Calculated properties

CaIrO3-type Fe2O3 (-1.6% biaxial strain in the (001) plane) was studied in MACE-MPA-0 (machine-learned potential), where its V/N equals 10.0 Å³ per atom. Experiment gives unstrained Fe2O3 (R-3c) a volume of 10.04 Å³/atom (diffraction).
MgPb4S2Se3 (R-3m, rhombohedral) was studied in DFT-r2SCAN, where its V/N equals 26.5 Å³ per atom.
Within DFT-r2SCAN, PbSe5Sn4 (C2/m, monoclinic) is found to have a V/N of 27.7 Å³ per atom.
Within PET-OMat-S (machine-learned potential), B4Ta3 (Immm, orthorhombic) is found to have a V/N of 10.4 Å³ per atom. Experiment gives B4Ta3 (Immm) a volume of 10.30 Å³/atom (diffraction).
As2S2Te (I4/mmm, tetragonal) was studied in r2SCAN-L, where its V/N equals 22.4 Å³ per atom.
Within PET-MAD-S 1.6 (machine-learned potential), LaN2Zr (R-3m, rhombohedral) (+0.75% biaxial strain in the (0001) plane) is found to have a V/N of 14.8 Å³ per atom.
AlPo2Tl (I4/mcm, tetragonal) was studied in DFT-HSE06, where its V/N equals 33.7 Å³ per atom.
Ge2Si5Sn (Pmm2, orthorhombic) was studied in GFN1-xTB (tight binding), where its V/N equals 23.7 Å³ per atom.
Within DFT-r2SCAN, InPSTe2 (Imm2, orthorhombic) (at 2 GPa) is found to have a V/N of 25.4 Å³ per atom.
Within PET-OMAD-S (machine-learned potential), Hg4MgS5 (P3m1, trigonal) is found to have a V/N of 24.7 Å³ per atom.
Au2Ga7Sc (I4/mmm, tetragonal) was studied in SevenNet-0 (machine-learned potential), where its V/N equals 18.9 Å³ per atom.
Within SevenNet-0+D3(BJ) (machine-learned potential), BeCdGeO4 (I-4, tetragonal) is found to have a V/N of 12.2 Å³ per atom.
Within AM05, AgK5O2Se (P4/mmm, tetragonal) is found to have a V/N of 28.6 Å³ per atom.
cubic CaSiO3 perovskite (Pm-3m) (-4.5% uniaxial strain along [001]) was studied in WC, where its V/N equals 8.9 Å³ per atom. Experimentally, unstrained CaSiO3 (P-1) has a volume of 13.23 Å³/atom (diffraction).
Within PET-OMat-S (machine-learned potential), Al2SSeTe (P1, triclinic) (P1 order with 62% unlike pairs) is found to have a V/N of 27.5 Å³ per atom.
HfNiGa (P-62m) (+3% uniaxial strain along [0001]) was studied in MACE-MPA-0 (machine-learned potential), where its V/N equals 15.6 Å³ per atom.